{"formula": "cubic V3InN4", "sg": "No. 221", "xc": "MACE-MPA-0 (machine-learned potential)", "remark": "not the ground state", "incompressibility [GPa]": 221}
{"formula": "Cu2Co2AsSb", "sg": "P4mm", "xc": "DFT (PBE)", "density of states N(E) averaged over approximately EF ± 0.2 eV [states/eV per atom]": 0.763, "spin polarization P close to the Fermi level [%]": 18.16, "highest spin magnetic moment among all atomic sites [μ_B]": 0.241}
{"formula": "SrAl2HfO6", "sg": "P-3m1", "xc": "HSE06@PBE", "theoretical band gap Eg [eV]": 4.51}
{"formula": "rhombohedral CuSbOSe", "sg": "No. 160", "xc": "r2SCAN+D4", "hole eff. mass (directional harmonic avg.) [m_0]": 0.474}
{"formula": "monoclinic Fe8Co5Ni3", "sg": "No. 10", "case": "-1.6% biaxial strain in the (001) plane", "xc": "DFT (PBE)", "magnetization M [μB/atom]": 2.03}
{"formula": "HfNiGe2Si2", "sg": "F222", "xc": "DFT (PBE)", "lattice parameter along the a axis [angstrom]": 5.024, "unit cell dimension b [angstrom]": 8.165, "lattice parameter c [angstrom]": 9.193, "ρ_calc [g/cm³]": 7.726, "average nearest-neighbor distance [angstrom]": 2.685, "minimum first-shell distance around Ge [angstrom]": 2.700}
{"formula": "monoclinic SnSiN2O", "sg": "No. 9", "xc": "DFT (PBEsol)", "remark": "doubtful", "hole eff. mass (directional harmonic avg.) [m_0]": 2.457}
{"formula": "cubic GaSb", "xc": "HSE06+D3(BJ)-ATM+SOC", "theoretical Eg^dir [eV]": 0.665, "experimental value": "band gap = 0.73 eV (zinc blende, 300 K, direct)"}
{"formula": "hexagonal La2ScAlO6", "sg": "No. 187", "xc": "HSE06 hybrid DFT", "theoretical Eg^dir [eV]": 4.975}
{"formula": "tetragonal LaBi2O4Cl", "sg": "No. 123", "xc": "r2SCAN meta-GGA", "atomic volume [Å^3/atom]": 17.9}
{"formula": "trigonal Al6PAs2Sb3", "sg": "No. 156", "case": "+2.25% biaxial strain in the (0001) plane", "xc": "PET-OMat-S (machine-learned potential)", "remark": "without LO-TO splitting", "highest Γ-point phonon frequency [cm-1]": 414}
{"formula": "Eu5ZrSn4O15", "sg": "R-3m", "xc": "PBE+U", "magnetization M [μB/atom]": 1.40}
{"formula": "InGaAl2N4", "sg": "P-42m", "xc": "LDA (VWN)", "theoretical band gap Eg [eV]": 1.95}
{"formula": "trigonal Ga6N5P", "sg": "No. 156", "case": "+3% biaxial strain in the (0001) plane, other dimensions held", "xc": "DFT (PBEsol)", "average nearest-neighbor distance [angstrom]": 1.999, "minimum first-shell distance around Ga [angstrom]": 1.960, "distance from Ga to its farthest first-shell neighbor [angstrom]": 2.035}
{"formula": "CdZn2S2Se", "sg": "I-4m2", "case": "+2% uniaxial strain along [100], other dimensions held", "xc": "DFT (PBEsol)", "remark": "doubtful", "⟨ε∞⟩": 6.743, "n_avg (long-wavelength limit, mean over directions)": 2.597}
{"formula": "monoclinic InS", "sg": "No. 12", "xc": "PBE+D3(BJ)", "remark": "without LO-TO splitting", "highest Γ-point phonon frequency [cm-1]": 293, "experimental value": "InS (Pnnm): highest zone-centre phonon = 317.6 cm⁻¹ (single crystal, 300 K, Raman scattering)"}